Simulation summary

Experiment gives unstrained SrMnO3 (4H hexagonal perovskite, P63/mmc) a = 5.454, c = 9.092 Å (powder, diffraction).
Q: What does DFT (PBEsol) give for hexagonal strontium manganite (P63/mmc) (+1.6% uniaxial strain along [1-100]) (remark: not the ground state)?
A: The unit-cell edge length a is 5.482 Å, the cell parameter along the c axis is 9.034 Å, the D_calc is 5.440 g cm⁻³, the average nearest-neighbor distance is 2.047 Å, the minimum first-shell coordination distance d_min of Sr is 2.699 Å and the distance from Sr to its farthest first-shell neighbor is 2.854 Å.

Q: What does DFT (PBEsol) give for C2 Ge1 Sn3 (P63mc)?
A: The unit-cell edge length a is 3.754 Å, the cell parameter along the c axis is 19.22 Å, the D_calc is 6.410 g cm⁻³, the average nearest-neighbor distance is 2.260 Å, the minimum first-shell coordination distance d_min of Ge is 2.518 Å and the distance from Ge to its farthest first-shell neighbor is 2.638 Å.

Task: estimate the DFT (PBE) result for Co8 Nb2 Ni1 Ta1 (Pmm2).
Answer: unit-cell edge length a 3.628 Å, unit-cell edge length b 3.655 Å, cell parameter along the c axis 10.96 Å, D_calc 10.25 g cm⁻³ and average nearest-neighbor distance 2.564 Å

Task: estimate the DFT (PBE) result for Ba2TiMnSb4 (I-4m2) (remark: doubtful).
Answer: unit-cell edge length a 4.449 Å, cell parameter along the c axis 24.89 Å, D_calc 5.828 g cm⁻³, average nearest-neighbor distance 3.056 Å, minimum first-shell coordination distance d_min of Sb 2.759 Å and distance from Sb to its farthest first-shell neighbor 3.146 Å

Task: estimate the rev-vdW-DF2 result for Pb1 Se1 Sn1 Te1 (Pmn21).
Answer: unit-cell edge length a 4.435 Å, unit-cell edge length b 12.18 Å, cell parameter along the c axis 4.607 Å, D_calc 7.105 g cm⁻³, average nearest-neighbor distance 2.924 Å and minimum first-shell coordination distance d_min of Sn 2.774 Å

Measurements on unstrained ZrTiO4 (orthorhombic, Pbcn) find a density of 5.15 g/cm³ (theoretical density from unit cell).
Q: What does DFT (PBE) give for ZrTiO4 (I-4m2) (-0.8% biaxial strain in the (001) plane)?
A: The unit-cell edge length a is 3.888 Å, the cell parameter along the c axis is 10.38 Å, the D_calc is 4.301 g cm⁻³, the average nearest-neighbor distance is 1.996 Å, the minimum first-shell coordination distance d_min of Zr is 2.034 Å and the distance from Zr to its farthest first-shell neighbor is 2.200 Å.

Q: What does PBE+D3(BJ) give for Sn2GeSe6 (P-31m) (at 4.5 GPa)?
A: The unit-cell edge length a is 6.455 Å, the cell parameter along the c axis is 5.497 Å, the D_calc is 6.561 g cm⁻³, the average nearest-neighbor distance is 2.618 Å, the minimum first-shell coordination distance d_min of Se is 2.598 Å and the distance from Se to its farthest first-shell neighbor is 2.688 Å.

Task: estimate the r2SCAN meta-GGA result for N3 Nb2 Ta4 (Cm) (+2% biaxial strain in the (001) plane).
Answer: unit-cell edge length a 5.412 Å, unit-cell edge length b 9.347 Å, cell parameter along the c axis 4.873 Å, D_calc 12.82 g cm⁻³, average nearest-neighbor distance 2.165 Å and minimum first-shell coordination distance d_min of Ta 2.159 Å

Q: What does DFT (PBEsol) give for Hf1 O4 Zr1 (P21/c) (-1.5% uniaxial strain along [001])?
A: The unit-cell edge length a is 5.793 Å, the unit-cell edge length b is 4.890 Å, the cell parameter along the c axis is 5.728 Å, the D_calc is 7.365 g cm⁻³, the average nearest-neighbor distance is 2.083 Å and the minimum first-shell coordination distance d_min of Hf is 2.081 Å.

Q: What does PBE+U give for Cu2 Fe15 Gd2 (R-3m)?
A: The unit-cell edge length a is 8.477 Å and the cell parameter along the c axis is 12.21 Å.

Task: estimate the rev-vdW-DF2 result for Ge2SbAsTe5 (P3m1) (+0.5% biaxial strain in the (0001) plane).
Answer: unit-cell edge length a 4.233 Å, cell parameter along the c axis 16.81 Å, D_calc 6.237 g cm⁻³, average nearest-neighbor distance 2.963 Å, minimum first-shell coordination distance d_min of Ge 2.968 Å and distance from Ge to its farthest first-shell neighbor 3.017 Å

Task: estimate the DFT (PBE) result for Ca1 F2 Na2 O1 (P4/mmm) (+1% uniaxial strain along [001]).
Answer: unit-cell edge length a 4.697 Å, cell parameter along the c axis 4.641 Å, D_calc 2.272 g cm⁻³, average nearest-neighbor distance 2.320 Å, minimum first-shell coordination distance d_min of Ca 2.320 Å and distance from Ca to its farthest first-shell neighbor 2.348 Å

Task: estimate the DFT (PBE) result for O6 Pb2 Ta1 Y1 (Amm2) (+3% uniaxial strain along [010]).
Answer: unit-cell edge length a 8.059 Å, unit-cell edge length b 6.386 Å, cell parameter along the c axis 6.404 Å, D_calc 7.862 g cm⁻³, average nearest-neighbor distance 2.069 Å and minimum first-shell coordination distance d_min of Y 2.202 Å

As measured, KBr (Fm-3m) has a = 6.598 Å (fcc, 298 K) and a density of 2.74 g/cm³ (cubic, single crystal, 298 K).
Q: What does DFT (PBE) give for rock-salt KBr (Fm-3m)?
A: The unit-cell edge length a is 6.709 Å, the D_calc is 2.618 g cm⁻³ and the average nearest-neighbor distance is 3.354 Å.

In experiments on AgBr (Fm-3m), a = 5.775 Å and the density is 6.5 g/cm³ (NaCl structure).
Task: estimate the r2SCAN meta-GGA result for rock-salt silver bromide.
Answer: unit-cell edge length a 5.783 Å, D_calc 6.447 g cm⁻³, average nearest-neighbor distance 2.892 Å, minimum first-shell coordination distance d_min of Ag 2.892 Å and distance from Ag to its farthest first-shell neighbor 2.892 Å

Task: estimate the r2SCAN meta-GGA result for Si4 V1 W1 (C2/m) (+2% uniaxial strain along [010]).
Answer: unit-cell edge length a 8.370 Å, unit-cell edge length b 3.240 Å, cell parameter along the c axis 6.263 Å, D_calc 7.319 g cm⁻³, average nearest-neighbor distance 2.568 Å and minimum first-shell coordination distance d_min of W 2.611 Å